Computed values

formula	space group	theory	result	measured
ZnLu2O2I4	P-4m2, no. 115	DFT-r2SCAN	net magnetic moment 0.00 μB/atom	-
LuLaTe4	P4mm, no. 99	r2SCAN+rVV10	formation energy -1.39 eV/atom	-
IrAsSe	Pmn21, no. 31	r2SCAN with spin-orbit coupling	share of the conduction edge's spins on one axis in r2SCAN 100 %; spin splitting at the conduction edge in r2SCAN 152 meV; spin splitting at the valence edge in r2SCAN 7 meV	-
PSeCl	P21/c	an optimally tuned hybrid with spin-orbit coupling	calculated band gap 3.55 eV	-
Bi3Se4	R-3m, no. 166	DFT-r2SCAN	spin polarisation of the current, negative for the minority spin 0.0 %; lowest plasma frequency of any direction 1.20 eV; highest plasma frequency of any direction 3.45 eV; resistivity times mean free path 34.0 10⁻¹⁶ Ω m²; resistivity times mean free path, along the best axis 24.9 10⁻¹⁶ Ω m²; resistivity times mean free path, along the worst axis 125.7 10⁻¹⁶ Ω m²	-
ThRuGa	P-62m	DFT-r2SCAN	calculated band gap 0.00 eV	-
MoTiK2O6	R3m, no. 160	an optimally tuned hybrid with spin-orbit coupling	calculated band gap 3.49 eV	-
CdLi2GeTe4	I-4, no. 82	DFT-HSE06	calculated band gap 1.76 eV	-
Al2LaC2	P-3m1, no. 164	phonons alone in r2SCAN, at 300 K	mean free path of electrons at 300 K in r2SCAN 7.0 nm	-
TlGeBrF2	P21/m, no. 11	r2SCAN+rVV10	volume 23.4 Å³/atom	-
LuTe3 (lutetium tritelluride)	Cmcm, no. 63	r2SCAN+rVV10	share of sunlight that a flat surface absorbs 42 %; plasmonic quality −ε1/ε2 at 633 nm 1.38; reflectance at 633 nm 65 %	-
PbPt4PdGe	P4/mmm, no. 123	DFT-r2SCAN	formation energy -0.32 eV/atom	-
Pb5Po3Se2	R-3m, no. 166	r2SCAN+rVV10	formation energy -0.45 eV/atom	-
K3TcO2C4N4	P-1, no. 2	r2SCAN+rVV10	static dielectric constant 5.0	-
Tl2SnCl6	Fm-3m	DFT-HSE06	calculated least direct gap 3.70 eV	-
orthorhombic beryllium silicon nitride	-	optB86b-vdW	volume 8.4 Å³/atom	volume 8.36 Å³/atom (diffraction)
Bi2In2Se3	R-3m	r2SCAN+rVV10	density 7.48 g/cm³; energy above competing phases 21 meV/atom; cohesive energy 3.10 eV/atom; states at Fermi level 0.20 per eV per atom	-
LiC	Cmcm, no. 63	DFT-r2SCAN	formation energy 0.07 eV/atom	Li2C2 (orthorhombic, Immm): formation enthalpy -59.5 kJ/mol (298.15 K)
OsZr6Sb2	P-62m, no. 189	phonons alone in r2SCAN, at 300 K	mean free path of electrons at 300 K 1.4 nm	-
KAg2SbS4	I-42m	r2SCAN, of the electrons alone	refractive index 2.432; birefringence 0.214	-
Tb4Sb3	I-43d, no. 220	DFT-r2SCAN	volume 27.9 Å³/atom	volume 27.44 Å³/atom (diffraction)
GaAlV2O8	Cm	DFT-r2SCAN	volume 11.0 Å³/atom	-
PtPdBa2	Pmma, no. 51	DFT-PBEsol	phonon-limited resistivity at 300 K 41.4 μΩ cm	-
Li2MgSi	P63mc	DFT-r2SCAN	highest vibration at Γ, without the longitudinal shift 452 cm⁻¹; lowest optical vibration 123 cm⁻¹; root-mean-square frequency of the vibrations 286 cm⁻¹	-